DFT results

With r²SCAN+rVV10, we obtain for SrScC3 (C2/m, No. 12) a formation energy of -0.2 eV atom⁻¹.

With r2SCAN, we obtain for TaPt10Cu4 (I4/m) a formation energy of -0.3 eV atom⁻¹.

With r2SCAN, we obtain for CaNiSi (P21/c, No. 14) a formation energy of -0.6 eV atom⁻¹.

With r²SCAN+U, we obtain for Ni16CrSi7O32 (P-43m, No. 215) a formation energy of -2.0 eV atom⁻¹.

Calculations on Ni4In2RhRuO12 (R3, No. 146) with r2SCAN yield a formation energy of -1.2 eV atom⁻¹.

Calculations on WOsB4 (Pmmn) with r2SCAN yield a formation energy of -0.4 eV atom⁻¹.

Calculations on tin(IV) selenide (SnSe2) (P-1, No. 2) with r²SCAN+rVV10 yield a formation energy of -0.4 eV atom⁻¹. In experiments on SnSe2 (P-3m1), the formation enthalpy is -120 kJ/mol (298 K, thermochemical tables).

With r2SCAN, we obtain for Al2Si2O7 (C2/m) a formation energy of -3.1 eV atom⁻¹. Experimentally, Al2Si2O7 (metakaolinite) has a formation enthalpy of -792.7 kcal/mol (298 K).